First-principles data

K2CaC2O6 [R-3m], -3% biaxial strain in the (10-10) plane by DFT-LDA => volume 12.4 Å^3/atom; vs measured: unstrained K2CaC2O6 (R-3m): volume = 13.76 Å³/atom (diffraction)